{"formula": "FeCu", "sg": "P4/mmm", "expt.": "Fe0.5Cu0.5 (alloy, Fm-3m): ordered moment = 2.35 μB (for Fe, low-temperature saturation magnetization)", "xc": "PBEsol", "average DOS within approximately ±0.2 eV of the Fermi level [states/eV per atom]": 0.650, "spin polarisation near the Fermi level [%]": -30.44, "maximum spin magnetic moment on a single atom [Bohr magnetons]": 2.396}